formula & symmetry & case & method & remark & top zone-centre optical mode [cm^-1] & measured \\
\hline
Ag$_{9}$Cu & P4/mmm & - & PET-OMat-S (machine-learned potential) & without LO-TO splitting & 179 & - \\
GaPtZr & P6$_{3}$/mmc & - & GGA-PBEsol & without LO-TO splitting & 261 & - \\
IrMgRhTi & F$\bar{4}$3m & - & BEEF-vdW & without LO-TO splitting & 332 & - \\
TiP & Fm-3m & - & PET-OMat-S (machine-learned potential) & without LO-TO splitting & 355 & - \\
KRb2InCl6 & R-3 & - & GGA-PBEsol & without LO-TO splitting & 271 & - \\
TiCu2Al & Fm-3m & +1% biaxial strain in the (110) plane & HSE & without LO-TO splitting & 293 & - \\
hafnium disulphide & Pnma & - & PET-MAD-S 1.6+D3(BJ) (machine-learned potential) & without LO-TO splitting & 388 & HfS2 (1T, P-3m1): highest zone-centre phonon = 340.2 cm⁻¹ (300 K, Raman scattering) \\
Cd$_{2}$HgSe$_{2}$Te & P3m1 & - & PET-MAD-S 1.6 (machine-learned potential) & without LO-TO splitting & 177 & - \\
InGa3P3Sb & P3m1 & on the lattice of InGa3As3Sb & HSE & without LO-TO splitting & 336 & - \\
BaFScSi & P4/nmm & - & MACE-MPA-0 (machine-learned potential) & without LO-TO splitting & 291 & - \\
Ru3Al2Si & P4/mmm & on the lattice of Co3Al2Si & SevenNet-0 (machine-learned potential) & without LO-TO splitting & 485 & - \\
cubic boron arsenide & F$\bar{4}$3m & +3% axial strain in the [001] direction & GGA-PBEsol & without LO-TO splitting & 679 & unstrained BAs (zinc blende, F-43m): highest zone-centre phonon = 697.7 cm⁻¹ (single crystal, Raman spectroscopy) \\
GaLaNi$_{2}$ & R$\bar{3}$m & - & PET-OMat-S (machine-learned potential) & without LO-TO splitting & 239 & - \\
Cd$_{3}$HgSe$_{2}$Te$_{2}$ & Cmm2 & - & GGA-PBEsol & without LO-TO splitting & 174 & - \\
Al$_{5}$AsGaP$_{5}$ & Cm & P = 2 GPa & GGA-PBEsol & without LO-TO splitting & 451 & - \\
Ge$_{2}$SeTe & R3m & -1.5% axial strain in the [1$\bar{1}$00] direction & rVV10 & without LO-TO splitting & 201 & - \\
AlMg$_{2}$Zn$_{3}$ & R$\bar{3}$m & - & GGA-PBEsol & without LO-TO splitting & 348 & - \\
Ga$_{2}$MgSrZn & I$\bar{4}$m2 & (110) in-plane biaxial strain of +1.5%, no out-of-plane cell relaxation & PET-MAD-S 1.6 (machine-learned potential) & without LO-TO splitting & 236 & - \\
Al$_{2}$GeMgN$_{4}$ & I$\bar{4}$2m & - & PET-OMAD-S (machine-learned potential) & without LO-TO splitting & 706 & - \\
Al$_{2}$Mg$_{2}$S$_{2}$Se$_{3}$ & P$\bar{3}$m1 & -3% axial strain in the [1$\bar{1}$00] direction & rVV10 & without LO-TO splitting & 549 & - \\
AlMnMo & P4/nmm & - & MACE-MPA-0 (machine-learned potential) & without LO-TO splitting & 301 & - \\
CHf$_{4}$N & I$\bar{4}$m2 & - & PET-OMAD-S (machine-learned potential) & without LO-TO splitting & 614 & - \\
CaB2GeO6 & R-3 & - & HSE & without LO-TO splitting & 1267 & - \\
CGe$_{6}$Sn & P3m1 & +1.5% axial strain in the [0001] direction & r²SCAN & without LO-TO splitting & 580 & - \\
RbAuO2 & Cmcm & - & GGA-PBEsol & without LO-TO splitting & 602 & - \\
trigonal barium disilicide & - & +2.4% strain along the [0001] axis, no transverse cell relaxation & r²SCAN & without LO-TO splitting & 396 & BaSi2 (orthorhombic, Pnma): highest zone-centre phonon = 486 cm⁻¹ (film, Raman microscopy) \\
YHBrI & P63mc & at 3 GPa & r2SCAN+D3(BJ) & without LO-TO splitting & 1091 & - \\
double perovskite strontium aluminum niobate & - & - & r²SCAN & without LO-TO splitting & 849 & - \\
bismuth oxyselenide & I4/mmm & (100) in-plane biaxial strain of +3% & GGA-PBEsol & without LO-TO splitting & 418 & - \\
SeSr$_{9}$Te$_{2}$ & C2/m & fixed Ba$_{9}$Te$_{2}$Se cell & GGA-PBEsol & without LO-TO splitting & 105 & - \\
AlC$_{2}$MgV$_{4}$ & P$\bar{6}$m2 & - & GGA-PBEsol & without LO-TO splitting & 724 & - \\
Al$_{3}$In$_{2}$P$_{5}$ & I$\bar{4}$m2 & P = 1 GPa & MACE-MPA-0+D3(BJ) (machine-learned potential) & without LO-TO splitting & 447 & - \\